Computed values

compound & symmetry & system & theory & remark & result & measured \\
\hline
hafnium disulfide (HfS$_{2}$) & No. 137 & - & r²SCAN & - & harmonic average of the effective mass of holes over crystal directions 0.440 m0 & - \\
In2BiS & P4/mmm & - & GAM & without LO-TO splitting & highest Γ-point phonon frequency 132 cm⁻¹ & - \\
LaScGeN$_{2}$O$_{2}$ & No. 156 & - & HSE & - & computed E$_{g}$ (direct) 2.722 eV & - \\
ordered MgW$_{0.5}$Mo$_{0.5}$ & No. 99 & - & WC & - & volume per atom 18.1 Å³ per atom & - \\
SrFeRhAs2 & C2 & - & PET-OMat-S (machine-learned potential) & - & compression modulus 70 GPa & - \\
C26H26S2 & P-1 & at 2 GPa & r2SCAN+D3(BJ) & doubtful: two programs disagree under rVV10 & harmonic average of the effective mass of holes over crystal directions 1.378 m0 & - \\
CdPbAs$_{2}$ & No. 38 & - & PET-OMAD-S (machine-learned potential) & - & ΔH$_{f}$ 0.12 eV atom⁻¹ & - \\
Ag2InBi2 & P21/m & - & GGA-PBEsol & - & ρ 9.928 g/cc; ⟨d$_{NN}$⟩ 2.899 Å; lattice parameter a 5.990 Å; lattice constant b 4.389 Å; lattice constant c 9.540 Å; β (conventional cell) 93.34 degrees & - \\
In$_{2}$Au$_{4}$BiSb & No. 38 & ε_[010] = +1.6%, uniaxial & vdW-DF & - & D(E) averaged from about 0.4 eV below to about 0.4 eV above E$_{F}$ 0.388 states/eV per atom & - \\
CaZrSiGeO$_{7}$ & No. 1 & (001)-plane biaxial strain: -2.4% & rigid-ion Morse (force field) & - & volume per atom 12.8 Å³ per atom & - \\
WSnSSe$_{3}$ & No. 8 & - & rev-vdW-DF2 & - & computed band gap E$_{g}$ 0.00 eV & - \\
Ti3Cu4 & I4/mmm & - & MACE-MPA-0 (machine-learned potential) & - & ΔH$_{f}$ -0.13 eV atom⁻¹ & formation enthalpy = -68 kJ/mol (calorimetry) \\